First-principles data

When Li3PO4 (Pnma, No. 62) is calculated with LDA, the average volume per atom is 9.5 Å³/atom. In the lab, it shows a volume of 9.93 Å³/atom (diffraction). When WAl3 (I4/mmm, No. 139) is calculated with PBE, the average volume per atom is 15.3 Å³/atom. When ordered Cd0.5Hg0.5Se (P-4m2, No. 115) is calculated with PBEsol, the average volume per atom is 28.5 Å³/atom. When B2NSb (Imm2, No. 44) is calculated with rev-vdW-DF2, the average volume per atom is 14.8 Å³/atom. We ran LDA on ZnHgS2 (P3m1) and found that its average volume per atom is 21.4 Å³/atom. When CsMnO2 (Cmce, No. 64) is calculated with PBE+U, the average volume per atom is 21.0 Å³/atom. When Au4In7Bi (Amm2, No. 38) is calculated with RPBE, the average volume per atom is 26.6 Å³/atom. We ran PBEsol on Rh3Se8 (R-3, No. 148) and found that its average volume per atom is 19.0 Å³/atom. Measurements on it find a volume of 19.54 Å³/atom (diffraction). We ran r2SCAN on L12 Ni3Fe (Pm-3m) (-1.5% biaxial strain in the (001) plane) and found that its average volume per atom is 10.7 Å³/atom. When unstrained Ni3Fe (Pm-3m) is measured, the volume is 11.14 Å³/atom (diffraction). We ran PET-OMAD-S (machine-learned potential) on cubic CsI (under biaxial strain of -3.6% in the (110) plane) and found that its average volume per atom is 43.4 Å³/atom. When unstrained CsI (Pm-3m) is measured, the volume is 47.62 Å³/atom (diffraction). When In2AlSb3 (C222_1, No. 20) is calculated with PET-OMAD-S+D3(BJ) (machine-learned potential), the average volume per atom is 31.5 Å³/atom. We ran PET-MAD-S 1.6 (machine-learned potential) on MgHgTe2 (R-3m) and found that its average volume per atom is 27.8 Å³/atom. When Cu2GaBS4 (I-4) is calculated with MACE-MPA-0+D3(BJ) (machine-learned potential), the average volume per atom is 16.0 Å³/atom. When Sn2CSi5 (Cmm2, No. 35) (-3% strain applied along the [100] axis) is calculated with PBEsol, the average volume per atom is 20.0 Å³/atom. We ran PBEsol on WMo2N3 (P-6m2, No. 187) and found that its average volume per atom is 9.8 Å³/atom. When ordered In0.75Al0.25N (R3m, No. 160) (under biaxial strain of -2% in the (10-10) plane) is calculated with PBEsol, the average volume per atom is 13.9 Å³/atom.